GGA-PBE run on InPN2 (P3m1), fixed InBN2 cell finished: electronic DOS in a window of about ±0.2 eV centered on the Fermi energy = 0.420 states/eV per atom, Fermi velocity averaged over the Fermi surface = 3.284 10⁵ m/s
PET-OMat-S (machine-learned potential) run on YSc2N3 (I4/mmm), +0.8% equibiaxial strain in (001) (remark: without LO-TO splitting) finished: highest Γ-point phonon frequency = 575 1/cm
rev-vdW-DF2 run on Sn2SbS2Br3 (Cmc2_1) finished: harmonic average of the effective mass of holes over crystal directions = 1.902 mₑ
GGA-PBEsol run on In4Al2P3N3 (Cm) (remark: without LO-TO splitting) finished: highest Γ-point phonon frequency = 519 1/cm
optB88-vdW run on MoSSe (P6_3mc) finished: single-crystal elastic constant C33 = 53.69 GPa, single-crystal elastic constant C44 = 16.74 GPa
r²SCAN+D3(BJ) run on AgAlO2 (I4mm), at a pressure of 8 GPa finished: volume = 12.7 Å³ per atom; vs observed: AgAlO2 (P63/mmc) at ambient pressure: volume = 11.09 Å³/atom (diffraction)
PBEsol+SOC run on TaW (Cmmm), uniaxially strained by -4.5% along [010] finished: electronic DOS in a window of about ±0.2 eV centered on the Fermi energy = 0.712 states/eV per atom, Fermi velocity averaged over the Fermi surface = 6.495 10⁵ m/s
r2SCAN meta-GGA run on Ba3Ti2SnO9 (Cmmm), +2.4% uniaxial strain along [100] finished: volume = 13.4 Å³ per atom
PET-MAD-S 1.6 (machine-learned potential) run on Ga3Al4PAs6 (Cm), +2% biaxial strain in the (100) plane finished: strain energy per atom = 8.227 meV atom⁻¹, ⟨σ∥⟩ (tension positive) = 2.866 GPa
GGA-PBE run on Co2PtPd (P4/mmm) finished: calculated band gap = 0.00 eV
DFT-LDA run on ordered Sn0.5Si0.5O2 (Cmmm) finished: harmonic average of the effective mass of holes over crystal directions = 1.340 mₑ
DFT-LDA run on SnO2 (P3_121) finished: volume = 14.9 Å³ per atom; vs observed: SnO2 (P42/mnm): volume = 11.91 Å³/atom (diffraction)
PET-OMAD-S (machine-learned potential) run on ordered Si0.5Ge0.5 (P3m1) finished: Hill-averaged shear modulus GH = 46.35 GPa, E_VRH = 115.5 GPa, single-crystal elastic constant C11 = 141.8 GPa, single-crystal elastic constant C12 = 49.34 GPa, single-crystal elastic constant C13 = 34.33 GPa, single-crystal elastic constant C33 = 163.9 GPa
PET-OMat-S (machine-learned potential) run on Ta3NbC4 (C2/m), +1% uniaxial strain along [001] finished: volume = 11.3 Å³ per atom
HSE06@PBE run on InGaAl4P6 (C222), ε = +1.5% along [010], all other strain components zero finished: calculated band gap = 2.26 eV
EAM (force field) run on Fe7Ni (P-6m2), uniaxially strained by -2% along [0001] finished: volume = 11.7 Å³ per atom